Computed values

| Crystal | Symmetry | System | Theory | Remark | Result | measured |
|---|---|---|---|---|---|---|
| trigonal Si6GeC5 | No. 157 | - | r2SCAN | - | average electron effective mass 0.34 m_e | - |
| orthorhombic PbSi2C3 | No. 44 | - | PBE | - | volume per atom 13 Å^3/atom | - |
| spinel Na2WO4 | - | uniaxial strain ε = -3% along [111] | PBEsol | - | volume per atom 13 Å^3/atom | unstrained Na2WO4 (Fd-3m): volume = 13.59 Å³/atom (298 K, diffraction) |
| rhombohedral MnVN2 | No. 166 | uniaxial strain ε = -2% along [11-20] | MACE-MPA-0 (machine-learned potential) | - | E(ε) − E(0) 1.852 meV/atom; applied uniaxial stress (σ > 0 for tension) -3.653 GPa | - |
| cubic Ba2HfZrO6 | No. 225 | uniaxial strain ε = -1.5% along [110] | PBE | doubtful | harmonic mean of the directional hole effective masses 1.209 m_e | - |
| Sr2MnReSb4 | I-4m2 | - | LDA | - | electronic density of states near the Fermi level (within about 0.2 eV) 0.511 states/eV per atom; spin polarization around the Fermi energy -10.92 %; largest atomic spin magnetic moment 2.929 μ_B | - |
| monoclinic Ni3Sn2Bi2 | No. 12 | - | PET-OMat-S (machine-learned potential) | - | frequency of the lowest Γ-point optical mode (negative values denote imaginary frequencies) 69.55 cm^-1 | - |
| monoclinic HfTiO4 | No. 7 | (010) plane strained biaxially by -1.5% | PBEsol | - | volume per atom 10 Å^3/atom | - |
| TaVS5 | I4mm | - | PET-OMat-S (machine-learned potential) | - | frequency of the lowest Γ-point optical mode (negative values denote imaginary frequencies) -107.2 cm^-1 | - |
| monoclinic Mg3Zn5S8 | No. 6 | +2% biaxial strain parallel to (100), zero out-of-plane strain | LDA | - | average electron effective mass 0.18 m_e | - |
| CoCu5Sn6 | P-3m1 | - | PBEsol | without LO-TO splitting | ω_max(Γ) 263 cm^-1 | - |
| Ti3Ni3Al2 | Pm | +1% uniaxial strain along [001] | MEAM (force field) | - | volume per atom 14 Å^3/atom | - |
| hexagonal NbCrSe2 | No. 187 | (10-10) plane strained biaxially by +2% | PBEsol | not the ground state | volume per atom 21 Å^3/atom | - |
| rhombohedral HgZnTe2 | No. 166 | - | PET-OMAD-S (machine-learned potential) | - | formation energy from the elements -0.1 eV atom⁻¹ | - |
| tetragonal W5Co3Pt2 | No. 123 | - | rev-vdW-DF2 | doubtful: it includes the strain energy of another functional's geometry | formation energy from the elements -0.1 eV atom⁻¹ | - |
| As2Se3 | - | 2D sheet | PBE0@PBE | - | electron affinity (EA) 4.1 eV | - |
| tetragonal WFeCu2Sb2 | No. 99 | - | PBEsol | - | net magnetic moment μ 0.0 μB/atom | - |
| MgNi2P | Pnma | - | PBEsol | - | unit-cell edge length a 6.382 Å; cell length b 6.279 Å; c-axis length 4.970 Å; density 5.758 g/cm³; average nearest-neighbour interatomic distance 2.319 Å; minimum first-shell distance around Ni 2.227 Å | a = 6.477, b = 6.364, c = 5.001 Å (Guinier X-ray powder diffraction, on the paper's own axes) |
| Al2O3 | R3m | +1.2% uniaxial strain along [0001] | rigid-ion Morse (force field) | without LO-TO splitting | ω_max(Γ) 878 cm^-1 | unstrained Al2O3 (corundum, R-3c): highest zone-centre phonon = 751 cm⁻¹ (ceramic, Raman backscattering) |
| trigonal GaTaO4 | No. 152 | - | LDA | - | formation energy from the elements -2.6 eV atom⁻¹ | - |
| Sr2CuO2Br2 | I4/mmm | +1.2% biaxial strain in the (100) plane | PBE+D3(BJ) | - | c-axis length 17.24 Å; density 5.162 g/cm³; average nearest-neighbour interatomic distance 2.480 Å; minimum first-shell distance around Sr 2.603 Å; distance from strontium to the furthest atom in its first coordination sphere 2.633 Å; perpendicular strain ε⊥ along the (100) normal -0.716 % | unstrained Sr2CuO2Br2 (I4/mmm): a = 3.991, c = 17.136 Å (diffraction) |
| epsilon-Ti2N | P42/mnm | -1.5% uniaxial strain along [100] | PBE | - | frequency of the lowest Γ-point optical mode (negative values denote imaginary frequencies) 81.17 cm^-1 | - |
| MgMnTe2 | P-3m1 | - | PET-OMat-S (machine-learned potential) | not the ground state; without LO-TO splitting | ω_max(Γ) 236 cm^-1 | - |
| RbK2Fe3F9 | P63/mmc | - | PBE+U | - | formation energy from the elements -2.8 eV atom⁻¹ | - |